Computed values

rhombohedral SnTiC2 (R-3m), at a pressure of 3 GPa by SevenNet-l3i5 (machine-learned potential) -> average volume per atom 11.6 Å³ per atom
HfMoN2 (P-6m2) by DFT-PBEsol -> average volume per atom 12.4 Å³ per atom
tetragonal CaPbSn2O6 (P4/mmm), at a pressure of 15 GPa by PET-OMat-S (machine-learned potential) -> average volume per atom 12.6 Å³ per atom
alpha-tin, at a pressure of 0.5 GPa by DFT-PBE -> average volume per atom 36.0 Å³ per atom; vs experiment: Sn (Fd-3m) at ambient pressure: volume 34.19 Å³/atom (diffraction)
In7GaP4As4 (Pmm2) by DFT-PBE -> average volume per atom 27.3 Å³ per atom
cubic dicalcium germanide (Fm-3m), under biaxial strain of +3% in the (001) plane by PET-OMat-S (machine-learned potential) -> average volume per atom 32.8 Å³ per atom; vs experiment: unstrained Ca2Ge (P63mc): volume 31.39 Å³/atom (diffraction)
rock-salt zirconium monocarbide by CHGNet 0.3.0 (machine-learned potential) -> average volume per atom 13.1 Å³ per atom; vs experiment: volume 12.98 Å³/atom (298 K, diffraction)
monoclinic ordered Sc0.75In0.25N (P2_1/m), uniaxial strain ε = -0.75% along [100] by DFT-PBE -> average volume per atom 11.8 Å³ per atom
monoclinic Ag2PdP2O7 (C2/c), under biaxial strain of -1% in the (010) plane by DFT-PBE -> average volume per atom 14.4 Å³ per atom; vs experiment: unstrained Ag2PdP2O7 (C2/c): volume 13.71 Å³/atom (293 K, diffraction)
MoP (P-6m2), -1.5% biaxial strain in the (0001) plane by DFT-PBE -> average volume per atom 14.3 Å³ per atom; vs experiment: unstrained MoP (P-6m2): volume 14.35 Å³/atom (diffraction)
rhombohedral ordered NaCl0.5I0.5 (R-3m) by MACE-MPA-0 (machine-learned potential) -> average volume per atom 29.0 Å³ per atom
monoclinic HfSnTi2O8 (P2) by PET-OMat-S (machine-learned potential) -> average volume per atom 13.0 Å³ per atom
hexagonal PtAs (P6_3/mmc) by PET-OMat-S (machine-learned potential) -> average volume per atom 18.3 Å³ per atom
Sr2ZrTiO6 (P4/mmm), at 4 GPa by DFT-PBEsol -> average volume per atom 12.7 Å³ per atom
cubic rubidium (Im-3m) by PET-MAD-S 1.6 (machine-learned potential) -> average volume per atom 93.7 Å³ per atom; vs experiment: volume 88.14 Å³/atom (77 K, diffraction)
tetragonal ordered Sn0.75Ge0.25 (P-4m2) by GFN1-xTB (tight binding) -> average volume per atom 31.1 Å³ per atom
hexagonal W6ZnSiSe6 (P-6), uniaxial strain ε = +0.75% along [0001] by PET-MAD-S 1.6 (machine-learned potential) -> average volume per atom 19.1 Å³ per atom
orthorhombic RuW2NbO8 (Cmmm) by DFT (LDA) -> average volume per atom 10.9 Å³ per atom
trigonal ordered Hg0.5Zn0.5S (P3m1), under biaxial strain of -1.2% in the (0001) plane by DFT (LDA) -> average volume per atom 21.4 Å³ per atom
monoclinic Si2GeN4 (P2_1/m), under biaxial strain of +2.4% in the (100) plane by DFT-PBEsol -> average volume per atom 11.4 Å³ per atom
trigonal B3AlN2As2 (P3m1) by DFT-r2SCAN -> average volume per atom 11.1 Å³ per atom
monoclinic Ru2SnSeS2 (Pc), uniaxial strain ε = +3% along [010] by PET-MAD-S 1.6 (machine-learned potential) -> average volume per atom 18.2 Å³ per atom
tetragonal AuZnH2 (P4/mmm) by DFT-PBEsol -> average volume per atom 11.8 Å³ per atom
Zn3In (I4/mmm) by AM05 -> average volume per atom 16.4 Å³ per atom